First-principles data

According to PET-MAD-S 1.6 (machine-learned potential), Al1 Ga4 P5 (space group I-4) has a volume per atom of 20.3 A^3/atom.

At the PET-OMat-S (machine-learned potential) level, C15 HfCo2 (space group Fd-3m) (+2% uniaxial strain along [001]) shows a volume per atom of 13.6 A^3/atom. When unstrained HfCo2 (Fd-3m) is measured, the volume is 13.68 Å³/atom (diffraction).

According to GGA-PBE, Ge1 Ru1 (space group P63/mmc) (started as wurtzite) (remark: doubtful: it includes the strain energy of another functional's geometry) has a total energy with respect to the P213 structure of 501.4 meV per atom.

According to DFT-LDA, BaMnIrAs2 (space group I-4m2) (remark: doubtful: it relaxed to a cell whose proportions differ from the given one's by over 8%) has a volume per atom of 20.0 A^3/atom.

At the revPBE level, Cd2SSe (space group P-4m2) (remark: without LO-TO splitting) shows a highest-frequency Γ mode without LO–TO splitting of 230 1/cm.

According to PET-OMat-S (machine-learned potential), Bi2 Ca2 Zn1 (space group Ibam) (remark: without LO-TO splitting) has a highest-frequency Γ mode without LO–TO splitting of 182 1/cm.

According to DFT-LDA, a sheet of WVSe3Te (on the lattice of WMoSe3Te) has a magnetic moment of 0.00 μB/atom.

At the GGA-PBE level, IrV3O6 (space group R3m) (+3% biaxial strain in the (0001) plane, other dimensions held) shows a calculated bandgap of 0.00 eV.

According to WC, Co1 Si2 (space group Cmce) has an electronic density of states near the Fermi level (within about 0.4 eV) of 0.292 states/eV per atom.

According to GGA-PBE, Al3 C3 Ti1 (space group P63/mmc) (+1% biaxial strain in the (0001) plane) has an energy difference ΔE with respect to the unstrained lattice of 3.041 meV per atom and an avg. in-plane stress (+ = tension) of 4.307 GPa.

According to GGA-PBE, Si2CGe (space group P3m1) (-2% biaxial strain in the (10-10) plane) has an electronic density of states near the Fermi level (within about 0.2 eV) of 0.213 states/eV per atom and an avg. in-plane stress (+ = tension) of -4.411 GPa.

At the GGA-PBEsol level, a 2D slab of Hf1 O1 Se1 (+0.5% biaxial strain in its plane) shows a calculated direct band gap of 1.652 eV.